{"formula": "Cd4SSe3", "sg": "P4/mmm", "xc": "DFT-LDA", "remark": "doubtful: it includes the strain energy of another functional's geometry", "energy of formation [eV/atom]": -0.5}
{"formula": "tetragonal hafnium germanate", "sg": "No. 113", "xc": "DFT (PBE)", "mean electron mass [m_e]": 0.40}
{"formula": "orthorhombic BaCuF4", "sg": "No. 36", "case": "+1% uniaxial strain parallel to [100]", "xc": "DFT (PBEsol)", "volume [Å³/atom]": 14, "lab value": "unstrained BaCuF4 (Cmc21): volume = 14.46 Å³/atom (diffraction)"}
{"formula": "monoclinic TaNbSe3", "sg": "No. 11", "xc": "DFT (PBE)", "shortest distance from Se to its first shell of neighbours [Å]": 2.533, "longest distance from Se to its first shell of neighbours [Å]": 3.037}